DFT results

GW (G0W0 from PBE) predicts that SiGe [R-3m] has a theoretical smallest valence-to-conduction band gap at the same k-point of 1.082 eV.

PBE0@PBE predicts that wurtzite ZnO (strained +3.6% in shear between [1-100] and [0001]) has a theoretical smallest valence-to-conduction band gap at the same k-point of 3.137 eV. When unstrained ZnO (P63mc) is measured, the band gap is 3.2 eV (300 K).

GW (G0W0 from PBE) predicts that trigonal MgGeN2 [P3m1] has a theoretical smallest valence-to-conduction band gap at the same k-point of 1.336 eV. As measured, MgGeN2 (Pna21) has a band gap of 4.28 eV (film, optical transmittance).

DFT (PBEsol) gives rhombohedral Lu4Ti3O12 [R-3] (-1% (0001) biaxial strain) a theoretical smallest valence-to-conduction band gap at the same k-point of 2.872 eV.

hybrid DFT (HSE06) gives monoclinic ordered Al1.75In0.25NP [Cm] a theoretical smallest valence-to-conduction band gap at the same k-point of 1.133 eV.

DFT (r2SCAN) predicts that an isolated sheet of ordered In0.5Ga0.5Te has a theoretical smallest valence-to-conduction band gap at the same k-point of 1.739 eV.

GW (G0W0 from PBE) predicts that tetragonal CaHfO2S [P4/mmm] (at 9 gigapascals) has a theoretical smallest valence-to-conduction band gap at the same k-point of 4.194 eV.

LDA (VWN) gives orthorhombic BN [Fmm2] a theoretical smallest valence-to-conduction band gap at the same k-point of 4.364 eV. In experiments on BN (hexagonal layered, P63/mmc), the smallest direct gap is 6.36 eV (film, 300 K, photocurrent excitation spectroscopy).

HSE06@PBE predicts that hexagonal ordered Si1.5Ge1.5N4 [P-6] has a theoretical smallest valence-to-conduction band gap at the same k-point of 4.803 eV.

WC gives cubic CsGeBr3 [Pm-3m] a theoretical smallest valence-to-conduction band gap at the same k-point of 0.561 eV.

hybrid DFT (HSE06) predicts that RbBr2Cl [P4/mmm] has a theoretical smallest valence-to-conduction band gap at the same k-point of 2.789 eV.

DFT (LDA) predicts that Y4Sb2Se3 [P-43m] (remark: doubtful: the gap is so narrow that the bands may be crossed or inverted) has a theoretical smallest valence-to-conduction band gap at the same k-point of 0.030 eV.